In experiments on Sc (P63/mmc), the Debye temperature is 355 K (from elastic constants, from measured room-temperature elastic constants).
Task: estimate the MACE-MPA-0 (machine-learned potential) result for Sc [P6/mmm].
Answer: elastic Debye temperature θD 331.7 K

Task: estimate the PET-MAD-S 1.6 (machine-learned potential) result for Hg4ZnSe5 [I-4m2].
Answer: lowest optical phonon frequency at Γ (imaginary shown as negative) 18.95 1/cm

Q: What does PBEsol give for a 2D sheet of Sb2SeTe2 (+1% in-plane biaxial strain)?
A: The ionization potential (IP) is 5.03 eV.

Q: What does PBE+SOC give for Lu2AlAs3 [P-6m2]?
A: The electronic density of states near the Fermi level (within about 0.2 eV) is 0.184 states/eV per atom.

Task: estimate the PET-OMAD-S+D3(BJ) (machine-learned potential) result for SI [Aea2].
Answer: mean atomic volume 27.6 A^3/atom

Q: What does PBE give for Ga2PSb [P3m1]?
A: The lowest optical phonon frequency at Γ (imaginary shown as negative) is 49.13 1/cm.

Q: What does LDA give for Ga2PAs [Pm] (Pm ordered phase, 56% dissimilar pairs)?
A: The mean atomic volume is 20.8 A^3/atom.

Task: estimate the MACE-MPA-0 (machine-learned potential) result for Zr4MoN5 [R-3m].
Answer: mean atomic volume 11.9 A^3/atom

Task: estimate the EAM (force field) result for Fe5Pt3Ni4 [Pm] (-1.2% biaxial strain in the (001) plane).
Answer: mean atomic volume 11.5 A^3/atom

Measurements on Cs2NaInCl6 (Fm-3m) find a = 10.536 Å (powder X-ray diffraction).
Q: What does PBEsol give for double perovskite Cs2NaInCl6?
A: The length of lattice vector a is 10.49 Å, the mass per unit volume is 3.542 g/cm3 and the average nearest-neighbour interatomic distance is 2.774 Å.

Q: What does PBE give for Ag2CuAl2 [I4/mmm] (on the lattice of Co2CuAl2)?
A: The electronic density of states near the Fermi level (within about 0.2 eV) is 0.199 states/eV per atom.

Experimentally, V2O3 (R-3c) has a formation enthalpy of -1218.8 kJ/mol (hexagonal, 298 K).
Q: What does RPBE give for rhombohedral V2O3 (remark: doubtful: it includes the strain energy of another functional's geometry)?
A: The formation energy per atom is -2.02 eV atom⁻¹.

As measured, Ta2O5 (Amm2) has a band gap of 4.0 eV (powder, diffuse reflectance).
Task: estimate the HSEsol result for Ta2O5 [I4/mmm].
Answer: calculated band gap 3.05 eV

Task: estimate the rVV10 result for orthorhombic PdSe2.
Answer: bulk elastic modulus 82 GPa

Q: What does PBE give for a 2D sheet of TiSTe (+3% uniaxial strain along the shortest lattice vector, other dimensions fixed) (remark: doubtful)?
A: The work function φ is 4.97 eV.

Task: estimate the PBE+D3(BJ) result for CuGaBr4 [C2/m] (remark: doubtful).
Answer: me* 0.45 m0

Task: estimate the optB88-vdW result for Ge2ZrTiO6 [R3m] (+2.4% strain applied along the [0001] axis).
Answer: calculated lowest direct band-gap energy E_dir 2.749 eV

Q: What does PBE give for half-Heusler HfPtGe [F-43m]?
A: The mass per unit volume is 12.61 g/cm3, the average nearest-neighbour interatomic distance is 2.672 Å, the length of lattice vector a is 6.171 Å and the Hf-site bond length averaged over the 4 nearest neighbours is 2.672 Å.

Q: What does PBE give for TiNbO4 [P-4m2] (pressure: 8 GPa)?
A: The total magnetic moment per atom is 0.16 μB/atom.

Task: estimate the r2SCAN result for Hf3SnO8 [P-4m2].
Answer: me* 0.47 m0

Task: estimate the GFN1-xTB (tight binding) result for Pt2SSe3 [Pm] (remark: doubtful: it relaxed to a cell whose proportions differ from the given one's by over 8%).
Answer: mean atomic volume 19.1 A^3/atom

Q: What does PBE give for SrCu2O2 [I4_1/amd] (+1.6% biaxial strain parallel to (001)) (remark: without LO-TO splitting)?
A: The highest phonon wavenumber at q = 0 (without LO–TO splitting) is 578 1/cm.

Q: What does r2SCAN+rVV10 give for 2H-WSe2 [P6_3/mmc]?
A: The lowest optical phonon frequency at Γ (imaginary shown as negative) is 21.74 1/cm.

As measured, unstrained SiO2 (P3121) has a volume of 12.58 Å³/atom (diffraction).
Q: What does PBE give for alpha-quartz SiO2 [P3_221] (+2% strain applied along the [0001] axis)?
A: The mean atomic volume is 13.6 A^3/atom.

Task: estimate the LDA result for GeSiS2Se2 [C2] (+1% uniaxial strain along [001]).
Answer: static εr 9.9

Task: estimate the PBEsol result for marcasite-type RuP2 [Pnnm] (remark: without LO-TO splitting).
Answer: highest phonon wavenumber at q = 0 (without LO–TO splitting) 509 1/cm

Q: What does r2SCAN give for CsRbSnCl6 [F-43m] (remark: doubtful: it includes the strain energy of another functional's geometry)?
A: The formation energy per atom is -1.76 eV atom⁻¹.

Q: What does r2SCAN give for AgBa3N [P6_3/mmc]?
A: The formation energy per atom is -0.43 eV atom⁻¹.

Experiment gives unstrained AlP (F-43m) a zone-centre TO phonon of 54.6 meV, or 440 cm⁻¹ (300 K).
Q: What does PBE give for zinc-blende AlP [F-43m] (+1.6% biaxial strain in the (001) plane, other dimensions held) (remark: without LO-TO splitting)?
A: The highest phonon wavenumber at q = 0 (without LO–TO splitting) is 412 1/cm.

Task: estimate the GFN1-xTB (tight binding) result for Al4PAs3 [Cc].
Answer: mean atomic volume 21.5 A^3/atom

Q: What does PBEsol give for YAl2Si2 [P-3m1] (pressure: 8 GPa) (remark: without LO-TO splitting)?
A: The highest phonon wavenumber at q = 0 (without LO–TO splitting) is 425 1/cm.

Q: What does SevenNet-l3i5 (machine-learned potential) give for VCoNiSi6 [I4mm] (remark: without LO-TO splitting)?
A: The highest phonon wavenumber at q = 0 (without LO–TO splitting) is 436 1/cm.